Calculated properties

formula	space group	case	theory	remark	result	measured
BiS₃Sc (100) surface	P2₁/m, No. 11	film thickness 6.1 Å	HISS+SOC	-	calculated bandgap energy 1.99 eV	-
Sr5Au2Sn5	C2/m	neutral Sr-on-Sn antisite (8-fold site), 36-atom cell	DFT-HSE06	doubtful: a label or description may not fit the structure that was computed	density of states within about 0.4 eV of the Fermi energy 0.384 states/eV per atom	-
Ba₂HgS₃	Pnma, No. 62	P substituting for S (site 3 of 3), 4.17% P substitution	DFT (LDA)	-	calculated maximum gap around the Fermi energy 0.863 eV; calculated occupied-unoccupied gap 0.000 eV	-
O₃PbSn	R3̄, No. 148	-	DFT-r2SCAN	-	calculated maximum gap around the Fermi energy 3.671 eV; calculated occupied-unoccupied gap 3.671 eV	O3PbSn (Fd-3m): band gap 2.8 eV (powder, UV-vis diffuse reflectance)
Si₁₁Sn	C222, No. 21	neutral interstitial F atom, 24-atom host supercell	r2SCAN+rVV10	-	calculated maximum gap around the Fermi energy 0.200 eV; calculated occupied-unoccupied gap 0.000 eV	-
CuInSn (112̄0) surface	R3̄m, No. 166	film thickness 6.7 Å	r2SCAN+SOC	doubtful: it includes the strain energy of another functional's geometry	surface formation energy 0.68 J/m^2	-
AuCo₂Hf₂	P4/mbm, No. 127	-	DFT-r2SCAN	-	E_f -0.34 eV per atom	-
Ba₄O₉Ta₂	P6₃/m, No. 176	In substituting for Ta, substituted fraction x = 1/4	HISS	-	calculated maximum gap around the Fermi energy 2.778 eV; calculated occupied-unoccupied gap 1.965 eV; net spin magnetic moment per cell 2 μB; maximum local spin moment 0.657 μB	-